{"compound": "MoReSe₄", "space_group": "P6̄m2, #187", "method": "PBE+D3(BJ)", "net magnetization [Bohr magnetons per atom]": 0.0}
{"compound": "Ga₆Al₂TeSe₇", "space_group": "P3m1, #156", "system": "+0.5% biaxial strain in the (10-10) plane", "method": "r²SCAN+D3(BJ)", "reciprocal of the direction-averaged inverse hole effective mass [m₀]": 0.281, "strain-induced change in total energy [meV per atom]": 0.177, "mean in-plane stress (negative in compression) [GPa]": 0.325}
{"compound": "Li₂PbHfSe₄", "space_group": "Pmm2, #25", "system": "at 1 GPa", "method": "HSE06@PBE", "theoretical bandgap [eV]": 1.0}
{"compound": "α-SnSe", "space_group": "Pnma", "method": "rev-vdW-DF2", "lattice parameter along the a axis [angstrom]": 11.71, "b [angstrom]": 4.208, "cell parameter along the c axis [angstrom]": 4.439, "theoretical density [g/cc]": 6.000, "average nearest-neighbor distance ⟨dNN⟩ [angstrom]": 2.777, "minimum pair distance r_min around Sn sites [angstrom]": 2.777, "experiment": "a = 11.497, b = 4.151, c = 4.452 Å (powder XRD, on the paper's own axes), density 6.18 g/cm³ (orthorhombic distorted rock salt, 300 K)"}
{"compound": "ordered Sc₀.₅In₀.₅N", "space_group": "R3̄m, #166", "system": "-1.6% biaxial strain in the (0001) plane", "method": "GGA-PBEsol", "theoretical lowest direct bandgap [eV]": 2.629}
{"compound": "ordered Cd₀.₂₅Zn₀.₇₅S", "space_group": "Pm, #6", "system": "-1.6% biaxial strain in the (100) plane", "method": "GGA-PBEsol", "volume [Å³/atom]": 20}
{"compound": "B3 aluminium arsenide", "method": "HSE06@PBE", "theoretical bandgap [eV]": 2.1, "experiment": "band gap 2.17 eV (300 K)"}
{"compound": "SnGeSi6", "space_group": "Amm2", "system": "+1.6% uniaxial strain along [010], other dimensions held", "method": "GGA-PBE", "strain-induced change in total energy [meV per atom]": 2.665, "applied uniaxial stress (σ > 0 for tension) [GPa]": 2.335}
{"compound": "baddeleyite-type titanium(IV) oxide", "space_group": "P2₁/c, #14", "method": "DFT-LDA", "remark": "doubtful: it includes the strain energy of another functional's geometry", "ΔHf [eV atom⁻¹]": -3.4, "experiment": "TiO2 (phase not stated): formation enthalpy -944.7 kJ/mol (298 K)"}
{"compound": "bismuth sulphide", "space_group": "R3̄m, #166", "system": "-0.75% biaxial strain in the (0001) plane", "method": "PET-MAD-S 1.6+D3(BJ) (machine-learned potential)", "remark": "without LO-TO splitting", "top zone-centre optical mode [cm^-1]": 278}
{"compound": "La₂BiAl₃O₉", "space_group": "Cmmm, #65", "method": "GGA-PBEsol", "electron effective mass [m₀]": 0.67}
{"compound": "BaSrRuO₄", "space_group": "I4mm, #107", "method": "GGA-PBEsol", "net magnetization [Bohr magnetons per atom]": 0.1}
{"compound": "KAsSiO", "space_group": "R3m, #160", "method": "r²SCAN", "volume [Å³/atom]": 32}
{"compound": "LuPd₃", "space_group": "Pm3̄m, #221", "method": "PET-MAD-S 1.6 (machine-learned potential)", "G_Hill [GPa]": 53.39, "VRH-averaged elastic modulus E [GPa]": 140.4, "single-crystal elastic constant C11 [GPa]": 185.2, "single-crystal elastic constant C12 [GPa]": 96.61, "single-crystal elastic constant C44 [GPa]": 60.47, "ν_VRH": 0.315}
{"compound": "Pt₂ZnSn", "space_group": "F4̄3m, #216", "system": "at 12 GPa", "method": "GGA-PBE", "density of states within about 0.2 eV of the Fermi energy [states/eV per atom]": 0.432, "avg. Fermi velocity vF [10⁵ m/s]": 7.776}
{"compound": "Au₂CuSn₃", "space_group": "Cm, #8", "system": "-3% biaxial strain in the (010) plane", "method": "r²SCAN", "remark": "doubtful", "strain-induced change in total energy [meV per atom]": 16.14}
{"compound": "Ga₅AlN₆", "space_group": "P31m, #157", "system": "+4.5% biaxial strain in the (0001) plane", "method": "GFN1-xTB (tight binding)", "strain-induced change in total energy [meV per atom]": 31.21, "mean in-plane stress (negative in compression) [GPa]": 7.999}
{"compound": "K₂NaAsCl₆", "space_group": "Fm3̄m, #225", "method": "GGA-PBEsol", "volume [Å³/atom]": 27}
{"compound": "Sc₂Ge₂Te₅", "space_group": "P3̄m1, #164", "method": "DFT-LDA", "reciprocal of the direction-averaged inverse hole effective mass [m₀]": 0.528, "G_Hill [GPa]": 24.96, "VRH-averaged elastic modulus E [GPa]": 62.15, "single-crystal elastic constant C11 [GPa]": 88.86, "single-crystal elastic constant C12 [GPa]": 22.07}
{"compound": "cementite (Fe3C)", "space_group": "Pnma", "system": "-2% uniaxial strain along [001]", "method": "RPBE", "net magnetization [Bohr magnetons per atom]": 1.4, "experiment": "unstrained Fe3C (cementite, Pnma): saturation moment per atom 1.2 μB (291 K, average per Fe atom at 18 C)"}
{"compound": "YFO", "space_group": "R3̄, #148", "method": "GGA-PBE", "theoretical density [g/cc]": 5.568, "average nearest-neighbor distance ⟨dNN⟩ [angstrom]": 2.047, "lattice parameter along the a axis [angstrom]": 5.515, "cell parameter along the c axis [angstrom]": 13.09, "⟨dNN⟩ (Fe site, 6-fold coordination) [angstrom]": 2.006, "experiment": "YFeO3 (perovskite, Pnma): density 5.667 g/cm³ (from unit-cell volume)"}
{"compound": "4H diamond (carbon)", "method": "PET-OMat-S (machine-learned potential)", "single-crystal elastic constant C44 [GPa]": 463.1, "ν_VRH": 0.073, "Vickers hardness HV from an empirical formula [GPa]": 76.38, "polycrystalline longitudinal elastic wave velocity vl [km s⁻¹]": 17.75, "shear sound speed (polycrystalline) [km s⁻¹]": 12.04, "ΘD (elastic) [K]": 2187, "experiment": "C (diamond, Fd-3m): Poisson's ratio 0.068 (from Voigt-averaged single-crystal constants), Vickers hardness 10000 kgf/mm², or 98.067 GPa (CVD diamond), longitudinal speed of sound 17.5 km/s, transverse speed of sound 12300 m/s, Debye temperature 2230 K (low-temperature value)"}
{"compound": "Ti₅Al₂C₃ MAX phase", "method": "revTPSS", "density of states within about 0.2 eV of the Fermi energy [states/eV per atom]": 0.310}
{"compound": "B2 MgAg", "space_group": "Pm3̄m, #221", "method": "AM05", "density of states within about 0.2 eV of the Fermi energy [states/eV per atom]": 0.286, "avg. Fermi velocity vF [10⁵ m/s]": 13.00, "Drude plasma energy ħω_p averaged over directions [eV]": 8.552, "direction-averaged resistivity scaling figure of merit (ρ0λ) [10⁻¹⁶ Ω m²]": 9.149}
{"compound": "SnCl4", "space_group": "P2/c", "method": "GGA-PBE", "remark": "doubtful", "reciprocal of the direction-averaged inverse hole effective mass [m₀]": 1.928}
{"compound": "ordered Ge₀.₅Si₀.₅C", "space_group": "R3m, #160", "system": "at 2 GPa", "method": "GFN1-xTB (tight binding)", "volume [Å³/atom]": 13}
{"compound": "CuGaW₂O₈", "space_group": "C2/c, #15", "system": "+2% biaxial strain in the (100) plane", "method": "r²SCAN", "remark": "doubtful", "reciprocal of the direction-averaged inverse hole effective mass [m₀]": 2.732}
{"compound": "Sn₂Sb₂Se₅", "space_group": "Cm, #8", "system": "-1% uniaxial strain along [100]", "method": "GGA-PBE", "volume [Å³/atom]": 29}
{"compound": "Sc₂Zr₂Al₃", "space_group": "P6/mmm, #191", "method": "PET-MAD-S 1.6 (machine-learned potential)", "remark": "without LO-TO splitting", "top zone-centre optical mode [cm^-1]": 377}
{"compound": "PbAuOF", "space_group": "P4/nmm, #129", "method": "RPBE", "theoretical bandgap [eV]": 0.0}
{"compound": "NaSnN", "space_group": "P6₃mc, #186", "system": "-3% uniaxial strain along [0001], other dimensions held", "method": "GGA-PBEsol", "average nearest-neighbor distance ⟨dNN⟩ [angstrom]": 2.285, "minimum first-shell distance around N [angstrom]": 2.195, "longest N–neighbour distance in the first coordination sphere [angstrom]": 2.195}
{"compound": "Na₃Cl₂I", "space_group": "P3̄m1, #164", "system": "+0.8% biaxial strain in the (0001) plane", "method": "GGA-PBE", "volume [Å³/atom]": 27}